First-principles data

crystal; space group; system; theory; remark; result; experiment
niobium dioxide (NbO2); P6_3/mmc; -; rev-vdW-DF2; -; energy of formation -2.45 eV per atom; NbO2 (I41/a): formation enthalpy = -796.2 kJ/mol (298 K)
ZnAgPtPd; I4/mmm; -; r2SCAN meta-GGA; -; "density of states within about 0.2 eV of the Fermi level 0.301 states/eV per atom; shear modulus (Hill average) 45.20 GPa; Young's modulus (Hill average) 124.0 GPa; elastic constant C11 216.2 GPa; elastic constant C12 111.5 GPa; elastic constant C13 152.3 GPa"; -
alpha-carbon tetrafluoride; C2/c; at 2 GPa; rev-vdW-DF2; -; volume 11.0 Å³ per atom; CF4 (C2/c) at ambient pressure: volume = 13.32 Å³/atom (diffraction)
PtCsFrH2; P4/nmm; -; r2SCAN meta-GGA; -; energy of formation -0.37 eV per atom; -
K4Cd4As2BiSb; I4mm; -; PET-MAD-S 1.6 (machine-learned potential); -; lowest optical phonon at the zone centre (negative if imaginary) 49.57 cm⁻¹; -
WScO4; Cmmm; -; HSE06 hybrid DFT; -; lowest optical phonon at the zone centre (negative if imaginary) 118.6 cm⁻¹; -
MnAgF3; Pm-3m; on the lattice of AgZnF3; DFT (PBEsol); -; "density of states within about 0.2 eV of the Fermi level 0.200 states/eV per atom; spin polarisation near the Fermi level 67.24 %; largest spin moment on one atom 4.250 μB"; -
PtMn3Nb2; P6_3/mmc; -; DFT (PBEsol); -; "density of states within about 0.4 eV of the Fermi level 1.008 states/eV per atom; shear modulus (Hill average) 114.0 GPa; Young's modulus (Hill average) 299.9 GPa; elastic constant C11 434.9 GPa; elastic constant C12 179.3 GPa; elastic constant C13 197.3 GPa"; -
Ni6In2Sn4BiSb; P1; -; DFT (PBEsol); -; volume 17.8 Å³ per atom; -
AlCo4Mn3; Cmmm; +1.5% biaxial strain in the (001) plane; PBEsol+DMFT; -; "largest lasting moment of a d shell in the paramagnet 3.199 μB; largest instantaneous moment of a d shell 3.434 μB"; -
InKCl3; R3; -; WC; -; calculated band gap 1.77 eV; -
In5Au3Ag3Pt; P3m1; -; HSE06 hybrid DFT; -; volume 21.9 Å³ per atom; -
NiTa3; Pm-3n; -; r2SCAN meta-GGA; -; "Poisson's ratio (Hill average) 0.293; longitudinal speed of sound in a polycrystal 4.782 km/s; transverse speed of sound in a polycrystal 2.587 km/s; elastic Debye temperature 339.4 K"; -
TiBrI2; Ama2; +3% uniaxial strain along [010]; rVV10; doubtful: the k-mesh, or the interpolation on it, may be too coarse; "density of states within about 0.2 eV of the Fermi level 0.960 states/eV per atom; spin polarisation near the Fermi level 52.18 %; largest spin moment on one atom 0.149 μB"; -
Sn7S2Se2Te3; C2/m; +1.5% uniaxial strain along [100]; DFT (PBEsol); -; "longest distance from Sn to its first shell of neighbours 3.234 Å; mean transverse strain -0.244 %"; -
Al4InNP4; R3m; -; HSE06 hybrid DFT; -; calculated band gap 0.50 eV; -